{"formula": "KSiH₃S", "sg": "No. 14", "xc": "HSE06", "calculated least direct gap [eV]": 4.81, "density [g/cm³]": 1.38, "energy above competing phases [meV/atom]": -18}
{"formula": "Ta₄Co₃Au₂", "sg": "No. 139", "case": "(0 0 1) surface plane", "xc": "r2SCAN", "work function [eV]": 4.43}
{"formula": "Sc₆Hf₂WC₈", "sg": "No. 8", "xc": "r2SCAN", "net moment [μB per atom]": 0.00}
{"formula": "Ge₃Te₂O₁₂", "sg": "No. 148", "case": "(011̄2) surface plane", "xc": "r2SCAN", "remark": "perhaps lowered by a distortion", "surface energy [J/m²]": 1.22}
{"formula": "RaCN₂", "sg": "No. 166", "xc": "r²SCAN+rVV10", "energy of formation [eV per atom]": -0.86}
{"formula": "YAlO3", "sg": "Ia-3", "experiment": "YAlO3 (P63/mmc): volume = 12.34 Å³/atom (diffraction)", "xc": "r2SCAN", "volume [Å³ per atom]": 11.7}
{"formula": "NaInS₂", "sg": "No. 166", "case": "neutral vacant indium site", "xc": "r²SCAN+rVV10", "change of the net moment by a vacancy [μB]": 1}
{"formula": "scandium monosilicide", "sg": "No. 62", "xc": "r2SCAN", "mean energy of a set of vacancies [eV]": 2.13}